YbSb2O4I [P4/mmm, No. 123] / DFT (PBEsol) (remark: without LO-TO splitting) / highest zone-center phonon frequency 502 cm⁻¹
BNH2 [P4_32_12, No. 96], at 1 GPa / HSE06+D3(BJ) (remark: without LO-TO splitting) / highest zone-center phonon frequency 3647 cm⁻¹ [measured: BNH2 (P43212) at ambient pressure: highest zone-centre phonon 3442 cm⁻¹ (105 K, ATR infrared spectroscopy)]